First-principles data

formula; symmetry; case; experiment; theory; remark; result
Cd4SSeTe2; Pm; at 1 GPa; -; HSE06@PBE; -; computed direct gap E_g,dir 1.066 eV
W2MoTa; Pmmm; on the lattice of TaNbW2; -; PBEsol; -; "density of electronic states g(E) within roughly 0.2 eV on either side of the Fermi level 0.411 states/eV per atom; average band velocity magnitude at E_F 7.407 10⁵ m/s"
Hf2TiSe4Te2; P3m1; +2.4% biaxial strain in the (0001) plane, other dimensions held; -; LDA; doubtful; density of electronic states g(E) within roughly 0.2 eV on either side of the Fermi level 0.188 states/eV per atom
BiCuF4; R-3m; at 7.5 GPa; -; r²SCAN; -; computed VBM–CBM gap 1.15 eV
Ti2HfBa3O9; Amm2; -; -; LDA; doubtful: it includes the strain energy of another functional's geometry; formation energy -3.71 eV per atom
AlInCu2O4; C2/m; -; -; PBE+U; -; volume 12.4 A^3/atom
magnesium metasilicate; C2/m; +0.75% uniaxial strain along [010]; -; PBE; -; lowest optical phonon frequency at Γ (imaginary shown as negative) 144.0 cm⁻¹
cubic cadmium difluoride; -; -4.5% uniaxial strain along [110]; -; r²SCAN; doubtful; reciprocal of the direction-averaged inverse hole effective mass 2.178 m0
RuRhAl; I4mm; -; -; PET-OMat-S (machine-learned potential); -; "Hill shear modulus 80.31 GPa; E_VRH 213.4 GPa; elastic stiffness c11 311.9 GPa; elastic stiffness c12 119.5 GPa; elastic stiffness c13 194.6 GPa; elastic stiffness c33 226.9 GPa"
rhombohedral LaAlO3; R-3c; -; band gap 5.6 eV (perovskite); r²SCAN; -; computed direct gap E_g,dir 4.602 eV
MnFePtCo5; Pmmm; +2% uniaxial strain along [010], other dimensions held; -; PBE; -; magnetic moment per atom 1.79 μB per atom
W3Mo4; R3m; -0.75% uniaxial strain along [0001]; -; PBE; -; density of electronic states g(E) within roughly 0.2 eV on either side of the Fermi level 0.547 states/eV per atom
CoNi3Si8; Pm-3m; +1.6% biaxial strain in the (110) plane; -; SevenNet-0 (machine-learned potential); -; volume 13.4 A^3/atom
Al3In5N8; P3m1; -; -; PBE; -; m_e* 0.08 m0
Hf3W5N8; Pmm2; on the lattice of Hf3Nb5N8; -; PBEsol; -; "avg. NN distance r_NN 2.175 Å; average distance from the W site to its 6 nearest neighbors 2.182 Å"
Si11C; Cm; -; -; GFN1-xTB (tight binding); -; density of electronic states g(E) within roughly 0.4 eV on either side of the Fermi level 0.112 states/eV per atom
trigonal tellurium; -; +1.5% biaxial strain in the (10-10) plane, other dimensions held; unstrained Te (P3221): highest zone-centre phonon 141 cm⁻¹ (Raman at room temperature); PBEsol; without LO-TO splitting; highest Γ-point phonon frequency 132 cm⁻¹
Cu3CSe; Pmmm; +0.5% uniaxial strain along [100]; -; PBE; -; "density of electronic states g(E) within roughly 0.2 eV on either side of the Fermi level 0.777 states/eV per atom; ΔE vs. the undeformed cell 0.105 meV/atom; applied uniaxial stress (σ > 0 for tension) 0.411 GPa"
NiPdCoMn; Pmmm; -2% biaxial strain in the (100) plane; -; LDA; -; "density of electronic states g(E) within roughly 0.2 eV on either side of the Fermi level 1.462 states/eV per atom; average band velocity magnitude at E_F 2.154 10⁵ m/s; DOS spin polarization near E_F -8.41 %; largest local magnetic moment (spin contribution) 3.030 μ_B"
CaZrO3; Pnma; -; -; HSE06@PBE; -; computed VBM–CBM gap 6.09 eV
Zr3Hf3CN5; P2/m; -; -; PET-MAD-S 1.6 (machine-learned potential); -; "Hill shear modulus 141.1 GPa; E_VRH 346.4 GPa; ν (Hill average) 0.228; longitudinal sound speed in the polycrystalline material 6.254 km/s; transverse sound velocity v_t of the polycrystalline aggregate 3.714 km/s; θ_D from the mean sound velocity 534.0 K"
La2PbS4; I-42d; -3% uniaxial strain along [110]; -; PBE; -; "a-axis lattice constant 8.805 Å; unit-cell edge length c 8.801 Å; density 5.978 g/cm³; avg. NN distance r_NN 2.921 Å; smallest first-neighbour distance of lead 2.972 Å; longest Pb bond length in the first coordination shell 3.254 Å"
NbAlCr2Se6; R3; +1.5% biaxial strain in the (0001) plane; -; r²SCAN; -; magnetic moment per atom 0.40 μB per atom
PbSi2Ge3; I-4m2; -; -; r²SCAN; -; lowest optical phonon frequency at Γ (imaginary shown as negative) 48.44 cm⁻¹